GGA-PBE run on LaLuO2S (P3m1), -1.5% biaxial strain in the (0001) plane (remark: without LO-TO splitting) finished: highest phonon wavenumber at q = 0 (without LO–TO splitting) = 669 1/cm
LDA run on GaSbSe2Te, sheet, strained +4.5% along both in-plane axes (remark: without LO-TO splitting) finished: highest phonon wavenumber at q = 0 (without LO–TO splitting) = 197 1/cm
GFN1-xTB (tight binding) run on cubic gallium arsenide, +4.5% [110]/[001] shear strain (remark: without LO-TO splitting) finished: highest phonon wavenumber at q = 0 (without LO–TO splitting) = 222 1/cm [measured: unstrained GaAs (F-43m): highest zone-centre phonon = 268.2 cm⁻¹ (far-infrared ellipsometry)]
MACE-MPA-0 (machine-learned potential) run on ordered Ba0.5Sr0.5RuO3 (Amm2, orthorhombic) (remark: without LO-TO splitting) finished: highest phonon wavenumber at q = 0 (without LO–TO splitting) = 526 1/cm
GGA-PBE run on Ga2SeS, sheet (remark: without LO-TO splitting) finished: highest phonon wavenumber at q = 0 (without LO–TO splitting) = 334 1/cm
GGA-PBEsol run on LiCuS (F-43m, cubic), external pressure of 12 GPa (remark: without LO-TO splitting) finished: highest phonon wavenumber at q = 0 (without LO–TO splitting) = 470 1/cm
GGA-PBE run on GaPSe4 (I-4, tetragonal), -1.2% (001) biaxial strain (remark: without LO-TO splitting) finished: highest phonon wavenumber at q = 0 (without LO–TO splitting) = 404 1/cm
r²SCAN+rVV10 run on anti-K2NiF4-type Ca4As2O (remark: without LO-TO splitting) finished: highest phonon wavenumber at q = 0 (without LO–TO splitting) = 440 1/cm
GGA-PBEsol run on Ti3InN (Pm-3m), +1.5% uniaxial strain along [110] (remark: without LO-TO splitting) finished: highest phonon wavenumber at q = 0 (without LO–TO splitting) = 617 1/cm
MACE-MPA-0 (machine-learned potential) run on stannite Ag2ZnSnTe4 (remark: without LO-TO splitting) finished: highest phonon wavenumber at q = 0 (without LO–TO splitting) = 163 1/cm
SevenNet-0 (machine-learned potential) run on CuSbOS (R3m), at 8 GPa (remark: without LO-TO splitting) finished: highest phonon wavenumber at q = 0 (without LO–TO splitting) = 299 1/cm
PET-OMat-S (machine-learned potential) run on OsTcO6 (P4/mmm) (remark: without LO-TO splitting) finished: highest phonon wavenumber at q = 0 (without LO–TO splitting) = 810 1/cm
LDA run on t-selenium, -2.4% (0001) biaxial strain (remark: without LO-TO splitting) finished: highest phonon wavenumber at q = 0 (without LO–TO splitting) = 193 1/cm [measured: unstrained Se (trigonal, P3121): highest zone-centre phonon = 233 cm⁻¹ (vibrational spectroscopy)]
GGA-PBEsol run on LiZrPt2 (Fm-3m, cubic), external pressure of 4 GPa (remark: without LO-TO splitting) finished: highest phonon wavenumber at q = 0 (without LO–TO splitting) = 392 1/cm
SevenNet-l3i5 (machine-learned potential) run on Li2NbAsO6 (R3) (remark: without LO-TO splitting) finished: highest phonon wavenumber at q = 0 (without LO–TO splitting) = 718 1/cm
PBE+D3(BJ) run on NaGaS2 (P-6m2), on the lattice of InGaS2 (remark: without LO-TO splitting) finished: highest phonon wavenumber at q = 0 (without LO–TO splitting) = 310 1/cm
rev-vdW-DF2 run on tetragonal tin monoxide, +1.2% (001) biaxial strain (remark: without LO-TO splitting) finished: highest phonon wavenumber at q = 0 (without LO–TO splitting) = 423 1/cm
GGA-PBEsol run on α-zirconium (P63/mmc, hexagonal) (remark: without LO-TO splitting) finished: highest phonon wavenumber at q = 0 (without LO–TO splitting) = 162 1/cm
GGA-PBE run on wurtzite zinc sulfide, -2.4% (11-20) biaxial strain (remark: without LO-TO splitting) finished: highest phonon wavenumber at q = 0 (without LO–TO splitting) = 338 1/cm [measured: unstrained ZnS (F-43m): highest zone-centre phonon = 278 cm⁻¹ (at 16 K, by Raman scattering)]
MACE-MPA-0 (machine-learned potential) run on Li4Ag2ZnSi (R3m, rhombohedral) (remark: without LO-TO splitting) finished: highest phonon wavenumber at q = 0 (without LO–TO splitting) = 376 1/cm
LDA run on rhombohedral lanthanum aluminate, +2.4% axial strain in the [1-100] direction (remark: without LO-TO splitting) finished: highest phonon wavenumber at q = 0 (without LO–TO splitting) = 761 1/cm
revPBE+D3(BJ) run on anti-CdCl2-type Cs2O (R-3m), -2.25% biaxial strain in the (0001) plane (remark: without LO-TO splitting) finished: highest phonon wavenumber at q = 0 (without LO–TO splitting) = 305 1/cm
rVV10 run on Ge4NF4Cl (Cm) (remark: without LO-TO splitting) finished: highest phonon wavenumber at q = 0 (without LO–TO splitting) = 685 1/cm
GGA-PBE run on delta-tungsten mononitride, external pressure of 8 GPa (remark: without LO-TO splitting) finished: highest phonon wavenumber at q = 0 (without LO–TO splitting) = 481 1/cm